We ran diffusion Monte Carlo on cohesion (with LDA's fixed nodes, against r2SCAN) on Cs<sub>4</sub>SiBr<sub>3</sub> (space group #111) and found that its change in cohesive energy on going from DFT to diffusion QMC is 0.07 eV/atom.
We ran PBEsol+DMFT at 600 K with a fixed double counting, paramagnetic on LuRu2Si2 (space group I4/mmm) (double counting: fixed, kelvin: 600) and found that its PM-state E<sub>gap</sub> (DMFT) is 0.0 eV, its DMFT mass renormalization is 1.10, its linear specific-heat coefficient γ (DMFT, per f.u.) is 5.6 mJ/(mol K²), its largest long-lived local moment along one axis in paramagnetic DMFT is 0.00 μ_B and its largest DMFT instantaneous local moment m<sub>inst</sub> along the spin quantisation axis is 1.41 μ_B.
When Al<sub>8</sub>Fe<sub>4</sub>Th (space group #139) is calculated with r²SCAN, the largest atomic magnetic moment is 2.12 μ_B, the J<sub>s</sub> is 0.00 T, the magnitude of the spin polarisation of the Fermi-level density of states is 0.00 % and the energy gain of the FM state over the most stable alternative spin configuration is -20 meV per magnetic atom. Experiment gives Al8Fe4Th (I4/mmm) an ordered moment of 1 μB (powder, for Fe, 1.5 K, neutron diffraction).
When PdMn<sub>4</sub>Nb<sub>5</sub> (space group #12) is calculated with GGA-PBEsol, the net magnetic moment μ is 0.0 Bohr magnetons per atom.
When HgNi3O4 (space group P-3m1) is calculated with r2SCANh, the computed electronic band gap is 1.4 eV.
We ran r²SCAN on GaBa<sub>2</sub>O<sub>3</sub> (space group #2) and found that its volume per atom is 19 A^3/atom.
When CaCu5-type LaCo5 (space group P6/mmm) is calculated with r²SCAN, the bulk modulus is 125 GPa. As measured, it has a bulk modulus of 104 GPa (hexagonal CaCu5-type, powder, 300 K, angle-dispersive synchrotron x-ray diffraction in diamond anvil cell).
We ran r²SCAN on the (010) VB<sub>4</sub> surface (space group #58) and found that its surface energy is 2.8 J m-2.
We ran r2SCAN+rVV10 on Sn<sub>3</sub>SbAs (space group #194) and found that its formation energy per atom is 0.2 eV/atom.
We ran r2SCAN+U on lithium iron(III) pyrophosphate (LiFeP<sub>2</sub>O<sub>7</sub>) (space group #2) and found that its formation energy per atom is -2.2 eV/atom.
We ran r2SCANh on strontium peroxide (SrO<sub>2</sub>) (space group #1) and found that its computed E<sub>g</sub> (direct) is 4.74 eV, its density ρ is 4.35 g cm⁻³ and its formation energy ΔE<sub>cp</sub> relative to the most competing phases is 249 meV per atom. As measured, SrO2 (tetragonal, I4/mmm) has a density of 4.71 g/cm³ (X-ray density).
We ran HSE on TiCdN<sub>2</sub> (space group #33) and found that its computed electronic band gap is 3.1 eV.
When TaCuCa<sub>2</sub>O<sub>6</sub> (space group #14) is calculated with r²SCAN, the density ρ is 6.11 g cm⁻³, the formation energy ΔE<sub>cp</sub> relative to the most competing phases is 57 meV per atom and the cohesive energy E<sub>c</sub> is 5.94 eV/atom.
We ran GGA-PBEsol on the (10-11) W<sub>2</sub>Ta<sub>2</sub>HfB<sub>4</sub>C<sub>3</sub> surface (space group #187) and found that its surface energy is 3.7 J m-2.
When Fe<sub>2</sub>OAs<sub>4</sub>F<sub>25</sub> (space group #26) is calculated with r2SCAN+U+rVV10, the volume per atom is 13 A^3/atom.
When tetragonal BiAl2Sb (space group P-4m2) is calculated with r2SCAN+rVV10, the density ρ is 5.24 g cm⁻³, the formation energy ΔE<sub>cp</sub> relative to the most competing phases is 16 meV per atom and the cohesive energy E<sub>c</sub> is 3.31 eV/atom.